DFT results

Q: What does rev-vdW-DF2 give for VFe2Ni5 (I4/mmm) (remark: doubtful: it includes the strain energy of another functional's geometry)?
A: The E$_{f}$ is -0.09 eV atom⁻¹.

Task: estimate the WC result for CoTi2S4 (C2/m) (at 2 GPa).
Answer: DOS within ~0.2 eV of E$_{F}$ 0.562 states/eV per atom

Task: estimate the GGA-PBEsol result for Mg5Ag6Al (Immm).
Answer: E$_{f}$ -0.24 eV atom⁻¹

Task: estimate the rVV10 result for triclinic C$_{4}$Cl$_{4}$S$_{3}$ (P$\bar{1}$, #2) (1 GPa).
Answer: m$_{h}$* (harmonic average over directions) 3.211 m_0

Q: What does AM05 give for tetragonal PtRh$_{2}$V$_{3}$ (P4/mmm, #123)?
A: The E$_{f}$ is -0.44 eV atom⁻¹.

Task: estimate the SevenNet-l3i5 (machine-learned potential) result for HfTaSi3C5 (Cm).
Answer: E$_{f}$ -0.11 eV atom⁻¹

Q: What does HSE give for rhombohedral AuCu$_{3}$S$_{2}$ (R32, #155) (+4.5% strain applied along the [0001] axis)?
A: The computed minimum vertical band gap is 1.929 eV.

Task: estimate the MS0 result for ZrTiO4 (I-4m2).
Answer: computed band gap E$_{g}$ 2.77 eV
In the lab, ZrTiO4 (alloy, Pbcn) shows a band gap of 3.65 eV (diffuse reflectance at room temperature).

Task: estimate the PBEsol+D3 result for carbon dioxide-III (Cmce, #64) (6 GPa).
Answer: cell volume per atom 10.5 Å3/atom
When CO2 (Pa-3) at ambient pressure is measured, the volume is 14.82 Å³/atom (150 K, diffraction).

Task: estimate the HSE result for rhombohedral Pt$_{2}$S$_{6}$V (R$\bar{3}$, #148) (antiferromagnetic order between adjacent (0001) planes) (remark: doubtful: the run may have ended in a false, metastable or unconverged electronic or spin state).
Answer: magnetic moment per atom 0.00 μB/atom

Q: What does DFT-LDA give for trigonal Mo$_{2}$Se$_{8}$Zr (P$\bar{3}$m1, #164) (remark: doubtful: the gap is so narrow that the bands may be inverted)?
A: The electron effective mass is 0.76 m_0.

Q: What does r²SCAN give for brownmillerite In$_{2}$O$_{5}$Sr$_{2}$ (Ima2, #46) (+1.6% biaxial (100) strain at constant perpendicular cell length) (remark: doubtful)?
A: The m$_{h}$* (harmonic average over directions) is 0.773 m_0.

Q: What does vdW-DF3-opt1 give for tetragonal Al$_{5}$SiTe$_{4}$ (I4/m, #87) (remark: doubtful: it includes the strain energy of another functional's geometry)?
A: The E$_{f}$ is -0.18 eV atom⁻¹.

Task: estimate the HSEsol+SOC result for tetragonal Al$_{5}$NiPtRu$_{3}$ (P4mm, #99) (+3% [001]/[100] shear strain).
Answer: DOS within ~0.2 eV of E$_{F}$ 0.231 states/eV per atom

Q: What does r2SCAN-L give for B1 cadmium monoxide?
A: The cell volume per atom is 13.3 Å3/atom.
As measured, it has a volume of 12.94 Å³/atom (diffraction).

Q: What does r²SCAN give for tetragonal AuBa$_{2}$CoN (P4/mmm, #123) (+1% biaxial (001) strain at constant perpendicular cell length)?
A: The average nearest-neighbour interatomic distance is 2.548 Å, the shortest bond length from N to its first coordination sphere is 1.769 Å and the longest N–neighbour distance in the first coordination sphere is 1.769 Å.